formula; symmetry; system; functional; remark; result; experimental value
orthorhombic AgNiIn2Bi2; F222; -; GGA-PBEsol; -; frequency of the lowest Γ-point optical mode (negative values denote imaginary frequencies) 28.01 cm⁻¹; -
tetragonal Ta2Mo5; I4/mmm; -; PET-MAD-S 1.6 (machine-learned potential); -; enthalpy of formation -0.07 eV atom⁻¹; -
ScGaAl2N4; Cmmm; +1.2% uniaxial strain along [100]; PBEsol on HSE06 bands with spin–orbit coupling; -; "direction-averaged μe at 300 K 217.6 cm²/Vs; electron mobility along the stress direction at 300 K 320.4 cm²/Vs; electron mobility μe at 300 K averaged over directions normal to the stress axis 166.2 cm²/Vs; 300 K hole mobility μp, avg. over crystal directions 82.52 cm²/Vs; hole mobility along the stress direction at 300 K 80.93 cm²/Vs; average μh normal to the stress axis at 300 K 83.31 cm²/Vs"; -
trigonal SrSnSeO6; P312; in the unit cell of CaSnSeO6; r²SCAN+D3(BJ); -; "frequency of the lowest Γ-point optical mode (negative values denote imaginary frequencies) 92.01 cm⁻¹; ε∞ (isotropic average) 3.412; polarization-averaged long-wavelength refractive index 1.847; Δn (ne − no) -0.163"; -
K2NiF4-type Ca2SiO4; I4/mmm; +2% biaxial strain in the (100) plane, other dimensions held; r²SCAN+D4; -; total (electronic + ionic) dielectric constant 17.1; -
trigonal ZrSiC2; P3m1; 10 GPa; r2SCAN meta-GGA; without LO-TO splitting; highest phonon wavenumber at q = 0 (without LO–TO splitting) 833 cm⁻¹; -
CdSiBr6; R-3; -; r²SCAN+rVV10; -; average volume per atom 26.4 Å³/atom; -
Ti4Ru3Cu; Pmmm; -; PET-OMat-S (machine-learned potential); -; average volume per atom 14.6 Å³/atom; -
monoclinic Ca2PdZn2; C2/m; -; HISS; -; average volume per atom 22.6 Å³/atom; -
IrCoAl2; Fm-3m; -; r2SCAN meta-GGA; -; "DOS within ~0.2 eV of EF 0.408 states/eV per atom; avg. Fermi velocity vF 3.362 10⁵ m/s; free-carrier plasma energy averaged over all directions 4.126 eV; direction-averaged ρλ 19.14 10⁻¹⁶ Ω m²"; -
AgTeF6; Fm-3m; -; PET-MAD-S 1.6 (machine-learned potential); -; "isotropic shear modulus μ (Hill approximation) 6.30 GPa; E_Hill 17.99 GPa; elastic stiffness c11 71.52 GPa; elastic stiffness c12 26.06 GPa; elastic stiffness c44 1.60 GPa; Poisson's ratio from the Hill-averaged bulk and shear moduli 0.427"; -
SnSi2; C2/m; -; GGA-PBEsol; -; "frequency of the lowest Γ-point optical mode (negative values denote imaginary frequencies) 66.17 cm⁻¹; mean phonon thermal conductivity κph at a temperature of 300 K 27.90 W/mK; lattice thermal conductivity (κxx + κyy + κzz)/3 at 300 K with one isotope per element 29.97 W/mK"; -
tetragonal InSc2Zr; P4/mmm; -; r2SCAN meta-GGA; -; electron-phonon resistivity at 300 K 42.5 μΩ-cm; -
Hf2SSe2Te; P3m1; -; rev-vdW-DF2; -; average volume per atom 25.7 Å³/atom; -
orthorhombic TiCrRu5Ir; Amm2; 12 GPa; WC; -; calculated band gap 0.00 eV; -
orthorhombic hafnium monosilicide; Cmcm; -; r²SCAN+SOC; -; average volume per atom 16.8 Å³/atom; HfSi (Pnma): volume 16.97 Å³/atom (diffraction)
orthorhombic BaScAgTe3; Cmcm; -; SG4; -; calculated band gap 0.20 eV; -
rhombohedral ordered Cd0.75Zn0.25S; R3m; -; GGA-PBEsol; -; "frequency of the lowest Γ-point optical mode (negative values denote imaginary frequencies) 34.44 cm⁻¹; mean phonon thermal conductivity κph at a temperature of 300 K 8.164 W/mK; κL perpendicular to c at 300 K 8.489 W/mK; lattice thermal conductivity (κxx + κyy + κzz)/3 at 300 K with one isotope per element 8.467 W/mK"; -
monoclinic ordered Sn0.25Si0.625Ge0.125; Pm; -; r2SCAN meta-GGA; -; "mean separation ⟨d⟩ between germanium and its 4 closest neighbors 2.456 Å; mean separation ⟨d⟩ between silicon and its 4 closest neighbors 2.481 Å"; -
orthorhombic NbVMo4; Cmmm; -; r2SCAN meta-GGA; -; electron-phonon resistivity at 300 K 5.5 μΩ-cm; -
rhombohedral NaLaLiInCl6; R3; -; GGA-PBEsol; -; bulk modulus K 20 GPa; -
monoclinic ordered In0.5Ga0.5S0.25Te0.25Se0.5; Pm; -; PET-MAD-S 1.6+D3(BJ) (machine-learned potential); -; average volume per atom 27.7 Å³/atom; -
tetragonal indium(I) fluoride; P4/nmm; -; vdW-DF-cx; -; calculated band gap 1.52 eV; -
monoclinic Ag2HgGeSe3Te; Cm; 3 GPa; HSE12; -; calculated band gap 0.83 eV; -